Nb3O7Cl (Pnma): theory against experiment

Volume
- calculated, DFT (r2SCAN): 14.93 Å³/atom
- expt.: 14.79 Å³/atom (293 K, diffraction)